scheelite-type HoVO<sub>4</sub> / GGA-PBEsol / bulk modulus: 161 GPa; vs experimental value: bulk modulus 160 GPa (powder, high-pressure XRD in argon)
Nb<sub>3</sub>NiSi<sub>2</sub> (space group P4<sub>2</sub>/mmc) / r²SCAN / net magnetic moment: 0.00 μB/atom
Bi<sub>4</sub>Co<sub>3</sub>IO<sub>14</sub> (space group Cm) / r2SCAN+U / largest atomic moment: 2.00 μB / magnetisation: 0.08 T / lead of parallel spins over the best other order: -16 meV per magnetic atom
Zr<sub>2</sub>Sb<sub>2</sub>O<sub>7</sub> (space group P4<sub>2</sub>/ncm) / r²SCAN / volume: 12.7 Å³/atom
Gd<sub>3</sub>TiO<sub>6</sub> (space group I-4m2) / r2SCAN+U / volume: 13.8 Å³/atom
PdS<sub>2</sub>O<sub>7</sub> (001) (space group I4/m) / r2SCAN+rVV10 / surface energy: 0.42 J/m2
Ti<sub>2</sub>O<sub>3</sub> (space group C2/c) / r2SCAN+U / density: 4.39 g/cm³ / energy above competing phases: -39 meV/atom; vs experimental value: Ti2O3 (trigonal, R-3c): density 4.6 g/cm³
ZnSiO<sub>3</sub> (space group R-3) / r²SCAN / volume: 15.5 Å³/atom; vs experimental value: ZnSiO3 (C2/c): volume 11.05 Å³/atom (diffraction)
PbBr<sub>2</sub> (space group Fm-3m) / HSE / theoretical least direct gap: 3.85 eV; vs experimental value: PbBr2 (Pnma): band gap 4.1 eV (8 K, two-photon excitation spectroscopy)
Zr<sub>4</sub>V<sub>5</sub>Mo<sub>3</sub> (space group P-6m2) / r²SCAN / bulk modulus: 131 GPa
La<sub>4</sub>Ti<sub>2</sub>ReO<sub>12</sub> (space group R-3) / r2SCAN+U / density: 7.18 g/cm³ / energy above competing phases: 58 meV/atom
Cu<sub>2</sub>PF (space group P-1) / r2SCAN+rVV10 / density: 5.56 g/cm³ / energy above competing phases: 91 meV/atom / cohesive energy: 4.00 eV/atom / states at Fermi level: 0.24 per eV per atom
MgHg3O4 (space group C2) / r2SCAN+rVV10 / formation energy: -1.05 eV/atom
V3Mn3Fe4Si2C2 (space group F-43m) / r²SCAN / net magnetic moment: 0.83 μB/atom
As2PoSe2 (space group R-3m) / r2SCAN+D4 / theoretical band gap: 0.00 eV
L12 HfPt<sub>3</sub> (221) / r²SCAN / work function: 4.62 eV